First-principles data

- ScInBiO2 [#107], +1.2% equibiaxial strain in (001): HSE06 density of states within about 0.2 eV of the Fermi level 0.167 states/eV per atom, energy relative to the unstrained cell 3.289 meV/atom, mean in-plane stress, positive in tension 2.336 GPa
- ordered In0.2Ga0.8Sb [#44]: r²SCAN volume 30 Å³ per atom
- WMoPt2 [P4/mmm]: LDA density of states within about 0.2 eV of the Fermi level 0.840 states/eV per atom, mean Fermi velocity 4.262 10⁵ m/s
- Rh2PtIn [#139]: PET-MAD-S 1.6 (machine-learned potential) bulk modulus 203 GPa
- RuNiAgAl2 [#107]: r²SCAN resistivity at 300 K 10 μΩ cm
- In2Te [#12]: r²SCAN (remark: doubtful) volume 31 Å³ per atom
- alpha-copper indium diselenide: PBEsol elastic constant C44 31.97 GPa, Poisson's ratio (Hill average) 0.341, longitudinal speed of sound in a polycrystal 4.009 km/s, transverse speed of sound in a polycrystal 1.971 km/s, elastic Debye temperature 228.1 K [observed: Poisson's ratio 0.35 (polycrystal, 295 K, from pulse-echo speeds of sound), longitudinal speed of sound 4.143 km/s (polycrystal, 295 K, ultrasonic pulse-echo), transverse speed of sound 2.1 km/s (diamond-like, literature experiment), Debye temperature 221.9 K (chalcopyrite)]
- chalcostibite copper antimony disulfide [#62], [010] axis strained uniaxially by -1.6%: HSE06 theoretical band gap 1.8 eV [observed: unstrained CuSbS2 (Pnma): band gap 1.4 eV (powder, diffuse reflectance)]